## WMoSSe3 in P3m1, +0.8% uniaxial strain along [11-20]
PBE+D3(BJ) results
mean atomic volume: 19.3 Å^3/atom

## rhombohedral KNbO3
DFT-PBEsol results
computed Eg^dir: 3.299 eV

## TiCr3Al2C2 in P3m1, +2.4% uniaxial strain along [11-20], other dimensions held
PET-OMAD-S (machine-learned potential) results
total energy per atom referenced to zero strain: 5.791 meV atom⁻¹
axial stress under uniaxial loading (tensile positive): 6.622 GPa

## ilmenite-type MnGeO3 in R-3
DFT-PBEsol results
maximum local spin moment: 4.377 Bohr magnetons
measured: ordered moment = 4.6 μB (for Mn, at 4.2 K, by neutron diffraction, on a powder)

## Ga4Al3N3As4 in R3m, no. 160
PET-MAD-S 1.6 (machine-learned potential) results
compression modulus: 94 GPa

## MnZnPI in Cm, no. 8, +2.25% (010) biaxial strain, out-of-plane dimension fixed
BLYP results
net spin moment: 0.00 μB per atom

## LuInGa2O6 in P-3m1, no. 164, -3% biaxial strain parallel to (0001)
DFT-PBEsol results
a-axis length: 3.271 Å
cell length c: 12.19 Å
ρ: 7.718 g/cm3
average nearest-neighbor distance ⟨dNN⟩: 1.978 Å
minimum first-shell coordination distance d_min of Lu: 2.171 Å
maximum first-shell bond length around lutetium: 2.171 Å

## ordered InTe0.5S0.5 in P2/m, no. 10
DFT-PBEsol results
remark: doubtful: it includes the strain energy of another functional's geometry
relative energy vs. Pmn21 ordering: -1.256 meV atom⁻¹